DFT results

1. V4C [Pm-3m]: LAK (remark: doubtful: it includes the strain energy of another functional's geometry) formation energy per atom -0.19 eV/atom
2. rhombohedral Fe2PtNi [R3m]: EAM (force field) lowest zone-centre optic mode frequency (negative when imaginary) 60.02 1/cm
3. monoclinic NbVO5 [Cm], +1.2% equibiaxial strain in (010): PBEsol (remark: doubtful) lattice parameter c 4.058 Å, distance from vanadium to the closest atom in its first coordination shell 1.589 Å
4. orthorhombic HfSiO4 [Fmmm]: r2SCAN electron effective mass 0.76 m_e
5. monoclinic TaNSe [P21/c]: r2SCAN unit cell dimension a 5.548 Å, lattice constant b 5.729 Å, lattice parameter c 5.585 Å, density 10.37 g/cm3, mean nearest-neighbor separation 2.258 Å, interaxial angle β in the conventional cell 98.60 deg
6. GaB7N8 [Imm2]: vdW-DF (remark: doubtful: it includes the strain energy of another functional's geometry) formation energy per atom -1.00 eV/atom
7. SrTiO3 [P63/mmc], +3.6% biaxial strain in the (0001) plane: PBEsol unit cell dimension a 5.749 Å, lattice parameter c 13.41 Å, density 4.761 g/cm3, mean nearest-neighbor separation 2.096 Å, distance from titanium to the closest atom in its first coordination shell 1.921 Å, first-shell Ti bond distance (max.) 2.019 Å; vs experiment: unstrained SrTiO3 (isometric, Pm-3m): density 5.13 g/cm³ (single crystal)
8. Mg6ZnS7 [R-3m], -2.25% biaxial strain in the (0001) plane: PBE unit cell dimension a 3.604 Å, lattice parameter c 63.93 Å, density 3.017 g/cm3, mean nearest-neighbor separation 2.574 Å, distance from sulfur to the closest atom in its first coordination shell 2.542 Å, first-shell S bond distance (max.) 2.593 Å
9. trigonal NiCu2Al3 [P-3m1]: MACE-MPA-0 (machine-learned potential) formation energy per atom -0.35 eV/atom
10. rhombohedral Ag2HfWS6 [R3]: r2SCAN (remark: doubtful: it includes the strain energy of another functional's geometry) formation energy per atom -0.64 eV/atom
11. hexagonal CrSb [P63/mmc], initially wurtzite: revPBE net magnetic moment μ 1.53 μB per atom
12. ZrSSe [P3m1]: PBE+D3(BJ) c33 47.59 GPa, c44 13.39 GPa
13. monoclinic SbSeS [C2/m]: optB88-vdW mh* (harmonic average over directions) 0.369 m_e
14. Hf3ZrO8 [P4/mmm]: PBE unit cell dimension a 3.604 Å, lattice parameter c 10.19 Å, density 9.463 g/cm3, mean nearest-neighbor separation 2.206 Å
15. cubic GeS [Fm-3m]: HSE06 (remark: doubtful: the step to a band edge, which was taken from another method's bands, may not hold here) computed band gap Eg 0.00 eV; vs experiment: GeS (phase not stated): band gap 1.65 eV (direct)
16. MnFe2Ta2O8 [C2/c]: r2SCAN maximum site-projected spin moment 4.550 μ_B
17. orthorhombic ordered In0.5Al0.5P0.5As0.5 [Pmm2], under +1.5% shear between [100] and [001]: PBEsol mh* (harmonic average over directions) 0.181 m_e, E_strain 0.768 meV per atom, shear stress 0.690 GPa
18. monoclinic TaSbO5 [Pm]: SevenNet-l3i5 (machine-learned potential) (remark: doubtful) cell volume per atom 14.1 Å³/atom
19. orthorhombic ordered Cd0.75Zn0.25Te0.5Se0.5 [Cmm2]: revPBE+D3 electron effective mass 0.08 m_e
20. monoclinic LiCoF4 [P21/c]: PBE (remark: not the ground state) lowest zone-centre optic mode frequency (negative when imaginary) 60.14 1/cm
21. hexagonal ZnTe [P6422], +1.5% equibiaxial strain in (0001): LDA lowest zone-centre optic mode frequency (negative when imaginary) 41.65 1/cm
22. tetragonal Ba3Nb2SnO9 [P4/mmm]: PBEsol cell volume per atom 13.7 Å³/atom
23. monoclinic B5NP4 [Cm]: HSE06@PBE computed smallest valence-to-conduction band gap at the same k-point 2.032 eV
24. rhombohedral NaBiO3 [R3c]: GW (G₀W₀@PBEsol) computed band gap Eg 1.43 eV; vs experiment: NaBiO3 (R-3): band gap 2.6 eV
25. rhombohedral ordered Mg0.5Zn0.5O [R3m], -0.8% equibiaxial strain in (0001): rigid-ion Morse (force field) E_strain 1.127 meV per atom, average in-plane stress (tensile positive) -1.917 GPa
26. LuLaTe6, 2D sheet, +2.4% equibiaxial in-plane strain: LDA (remark: doubtful) near-Fermi-level density of states (DOS, window half-width ≈ 0.2 eV) 0.313 states/eV per atom
27. BaCaAsI [Pmm2]: PBEsol computed band gap Eg 0.52 eV
28. orthorhombic BaZnF4 [Cmc21], under uniaxial strain of +0.5% in the [100] direction: r2SCAN E_strain 0.091 meV per atom, σ_uniaxial (tensile > 0) 0.393 GPa
29. rhombohedral BiFeO3 [R3m], under an applied pressure of 2.5 GPa: PBEsol cell volume per atom 11.3 Å³/atom; vs experiment: BiFeO3 (R3c) at ambient pressure: volume 12.47 Å³/atom (295 K, diffraction)
30. tetragonal ordered Sc0.8In0.2N [I4/mmm]: SCAN computed smallest valence-to-conduction band gap at the same k-point 0.628 eV
31. cubic VNiSi [F-43m]: r2SCAN formation energy per atom -0.38 eV/atom
32. Ti3Al3C5 [P63/mmc]: r2SCAN density 4.035 g/cm3, mean nearest-neighbor separation 2.052 Å, unit cell dimension a 3.212 Å, lattice parameter c 26.21 Å, average Ti-site bond length (6 nearest neighbors) 2.249 Å